DFT results

Cs2NaRuC6N6 (#225)
functional: SCAN+rVV10
magnetization M: 0.06 μB per atom

alpha-cobalt metal (#194), spins up-down-up-down
functional: DFT-LDA
magnetization M: 0.00 μB per atom
expt.: Co (P63/mmc): saturation moment per atom = 1.72 μB (single crystal, Magnetization curves down to 2.4 K)

FeZn6 (#225), +2% biaxial strain in the (111) plane
functional: r²SCAN
magnetization M: 0.22 μB per atom

2H-vanadium(IV) telluride, on the lattice of TaTe2
functional: rVV10
magnetization M: 0.33 μB per atom

Fe6PtPdNi2 (#99), -4.5% biaxial strain in the (001) plane
functional: r²SCAN
magnetization M: 1.91 μB per atom

PdCoPt2 (#123)
functional: v2-sregTM
magnetization M: 0.72 μB per atom

inverse Heusler Mn2CoAl
functional: PBEsol+SOC
remark: doubtful
magnetization M: 0.50 μB per atom
expt.: saturation moment per atom = 0.5 μB (polycrystal, 5 K, SQUID magnetometry)

VBr3 (C2/m), spins alternating (100) planes
functional: HSE06+D3(BJ)
magnetization M: 0.00 μB per atom

LaRh2O6 (#162), -2.4% biaxial strain in the (10-10) plane
functional: HSE
magnetization M: 0.33 μB per atom

Ba2MnPtN (#123), at 4 GPa
functional: HSE
magnetization M: 0.00 μB per atom

wurtzite MnTe (P63mc)
functional: DFT-LDA
remark: not the ground state
magnetization M: 2.44 μB per atom

MnRh2In (P4/mmm), +2% biaxial strain in the (001) plane, other dimensions held
functional: GGA-PBEsol
magnetization M: 1.08 μB per atom

MnCo2Tl3 (#123)
functional: PBEsol+SOC
magnetization M: 0.92 μB per atom

BaSrMnO4 (#107)
functional: HISS
magnetization M: 0.00 μB per atom

Fe2AlGe (#123), P4/mmm order with 67% unlike pairs
functional: GGA-PBEsol
magnetization M: 0.01 μB per atom

ScVCu4Ga2 (#123)
functional: LDA (VWN)
remark: not the ground state
magnetization M: 0.26 μB per atom

Fe3Cu2 (#166)
functional: HISS
remark: not the ground state
magnetization M: 1.74 μB per atom

ScMnPt2 (#123)
functional: r²SCAN
magnetization M: 0.99 μB per atom

MnAl2Ge (#63)
functional: SCAN+rVV10
magnetization M: 0.21 μB per atom

TbPtC2 (Amm2), +2% uniaxial strain along [100], other dimensions held
functional: mBEEF
magnetization M: 1.45 μB per atom

anti-ThCr2Si2-type Dy2BiO2, at 2.5 GPa
functional: GGA-PBEsol
magnetization M: 1.97 μB per atom

Ti9Mn3CN2 (#164)
functional: optPBE-vdW
magnetization M: 0.48 μB per atom

Fe7AlN2 (#123), on the lattice of Fe7InN2
functional: SCAN
magnetization M: 1.75 μB per atom

half-Heusler HoNiBi
functional: LDA+U
magnetization M: 1.17 μB per atom